PET-MAD-S 1.6 (machine-learned potential) run on CsRbNaScF6 in F-43m, No. 216 finished: volume = 16 Å³/atom
DFT-PBE run on ordered Li9Si1.5Ge2.5 in P3m1, No. 156 finished: calculated band gap = 0.0 eV
MACE-MPA-0+D3(BJ) (machine-learned potential) run on ZrSiS in P4/nmm, No. 129, (001)-plane biaxial strain: -2.4% (remark: without LO-TO splitting) finished: top optical phonon = 381 cm-1; vs experiment: unstrained ZrSiS (tetragonal PbFCl-type, P4/nmm): highest zone-centre phonon 347 cm⁻¹ (single crystal, 300 K, Raman spectroscopy)
MACE-MPA-0 (machine-learned potential) run on AgCu11Al4 in P-4m2, at 9 GPa finished: volume = 12 Å³/atom
PET-MAD-S 1.6 (machine-learned potential) run on GeBiGaSe4 in I-4m2, No. 119 finished: lowest optical phonon at the zone centre (negative if imaginary) = -143.7 cm⁻¹
DFT-PBEsol run on Pb2SnSSe2 in Immm, No. 71, ε_[100] = +1.5%, uniaxial finished: volume = 27 Å³/atom
DFT-PBEsol run on GeSe, freestanding sheet, isotropic in-plane strain of +2% finished: lowest optical phonon at the zone centre (negative if imaginary) = 63.12 cm⁻¹
DFT-PBE run on Zr2CO in Fd-3m, No. 227 finished: density of states within about 0.4 eV of the Fermi level = 0.287 states/eV per atom, energy relative to the R-3m order = -3.406 meV/atom
DFT-PBE run on Na2TaNO6 in R32, No. 155 finished: calculated band gap = 1.4 eV
DFT-PBE run on FeCoB2 in Pmn21, No. 31, (010)-plane biaxial strain: -1% finished: net moment = 0.3 μB/atom
HSE06@PBE run on Cs2PdI6 in I4/mmm, No. 139, (001)-plane biaxial strain: +0.5% finished: calculated band gap = 0.9 eV
DFT-PBEsol run on Cd3NiS4 in Amm2, No. 38 finished: density of states within about 0.2 eV of the Fermi level = 0.431 states/eV per atom, spin polarisation near the Fermi level = -56.13 %, largest spin moment on one atom = 1.191 μB
EAM (force field) run on TaW5Mo2 in Pm, No. 6, (010)-plane biaxial strain: +1% finished: volume = 16 Å³/atom
optB88-vdW run on In5Bi3 in I4/mcm, No. 140, ε_[110] = -1%, uniaxial finished: density of states within about 0.4 eV of the Fermi level = 0.472 states/eV per atom
DFT-r2SCAN run on Au2V3S6Te in P-62m, No. 189, lattice parameters set to Ag2V3S6Te values (remark: doubtful: the average over energy may be far from the value at the Fermi level itself, and can even change the other way) finished: density of states within about 0.4 eV of the Fermi level = 0.443 states/eV per atom
DFT-r2SCAN run on K3ClI2 in P-3m1, -1.2% biaxial strain in the (11-20) plane finished: volume = 39 Å³/atom